First-principles data

NbTaS2Se2 (space group P3m1) (-3% equibiaxial strain in (0001)) was studied in r2SCAN, where its D(E) averaged from about 0.2 eV below to about 0.2 eV above EF equals 0.791 states/eV per atom.

CoNiB (space group Ima2) was studied in PBEsol, where its heat of formation equals -0.30 eV atom⁻¹.

TiMo4Cr3N8 (space group P3m1) (at 6 GPa) was studied in LAK, where its D(E) averaged from about 0.4 eV below to about 0.4 eV above EF equals 0.516 states/eV per atom.

InGa2N3 (space group Cm) was studied in GFN1-xTB (tight binding), where its volume equals 14.2 Å3/atom.

Within MACE-MPA-0 (machine-learned potential), Sr3CaPtO6 (space group R-3c) is found to have a volume of 14.7 Å3/atom.

Within r²SCAN+rVV10, ordered PtS0.5Se1.5 (space group Pm) (remark: doubtful) is found to have a D(E) averaged from about 0.4 eV below to about 0.4 eV above EF of 0.178 states/eV per atom.

W4S7Te (space group Cm) (+1.6% uniaxial strain along [100]) was studied in LDA, where its calculated band-gap energy equals 0.81 eV.

Within GW (G0W0 from PBE), cubic barium metatitanate (space group Pm-3m) (+0.8% equibiaxial strain in (001)) is found to have a calculated minimum direct band gap of 3.120 eV. Measurements on unstrained BaTiO3 (Pm-3m) find a band gap of 3.41 eV (thermal gap from high-temperature equilibrium conductivity (above 600 C), conductivity minimum vs PO2).

Within PBE, a two-dimensional crystal of tungsten(IV) oxide (WO2) is found to have a valence band maximum below the vacuum level of 6.60 eV.

Within PBEsol, hexagonal Ni3Sn is found to have a volume of 12.4 Å3/atom. In experiments on it, the volume is 12.89 Å³/atom (diffraction).

Within LDA, ordered InTe0.5Se0.5 (space group R3m) (remark: doubtful) is found to have a G_VRH of 14.24 GPa, a Young's modulus (Voigt–Reuss–Hill average) of 36.47 GPa, a C11 of 63.50 GPa, a C12 of 20.42 GPa, a C13 of 15.45 GPa and a C33 of 33.38 GPa.

Within PBEsol, ordered Ta0.5Nb0.5N (space group Amm2) is found to have a crystal density of 12.00 g/cc and a mean nearest-neighbour (NN) spacing of 2.193 Å.

ordered Ge0.75Si0.25O2 (space group P2/m) (+2% equibiaxial strain in (100)) was studied in r2SCAN, where its calculated band-gap energy equals 2.73 eV.

Within LDA, Sn3SSe2 (space group P-3m1) is found to have a D(E) averaged from about 0.2 eV below to about 0.2 eV above EF of 0.426 states/eV per atom.

CuMnSb (space group I-4m2) (uniaxial [001] strain of +2%) was studied in PET-OMat-S (machine-learned potential), where its volume equals 19.0 Å3/atom.

ordered Sc0.5Al0.5N (space group P-3m1) was studied in PBE, where its a-axis length equals 3.046 Å, its c lattice constant equals 14.93 Å, its crystal density equals 4.149 g/cc, its mean nearest-neighbour (NN) spacing equals 2.143 Å and its minimum nearest-neighbour distance for Al equals 2.090 Å.

CdZnTe2 (space group P3m1) (+0.75% uniaxial strain along [11-20]) was studied in bond-order (force field), where its volume equals 30.8 Å3/atom.

Within GFN1-xTB (tight binding), Ga3Al4P2As5 (space group Cm) (-1% equibiaxial strain in (010)) is found to have an E(ε) − E(0) of 1.736 meV atom⁻¹ and a mean in-plane stress (negative in compression) of -1.254 GPa.

A two-dimensional crystal of CdMnCl4 (uniaxial ΔL/L0 = -2% along the in-plane direction orthogonal to a shortest lattice vector) was studied in HSE06, where its largest local magnetic moment (spin contribution) equals 4.568 Bohr magnetons.

Within r2SCAN, Cu2GaAlO4 (space group P-3m1) (uniaxial [0001] strain of -1%) is found to have a calculated band-gap energy of 1.75 eV. In experiments on unstrained CuAl0.5Ga0.5O2 (alloy, R-3m), the band gap is 2.84 eV (optical absorption).

Ni3Cd4 (space group C2/m) was studied in PET-OMat-S (machine-learned potential), where its G_VRH equals 22.02 GPa and its Young's modulus (Voigt–Reuss–Hill average) equals 60.16 GPa.

Within PBE+D3(BJ), ordered W0.5Mo0.5S2 (space group P-6m2) (+3% equibiaxial strain in (0001)) is found to have a strain perpendicular to the (0001) plane of -0.951 %.

CsYSn2O6 (space group I-42m) was studied in PBEsol (remark: doubtful), where its harmonic mean of the directional hole effective masses equals 2.018 m₀.

Within PBEsol, Zr3Ta2 (space group P3m1) is found to have a heat of formation of 0.21 eV atom⁻¹.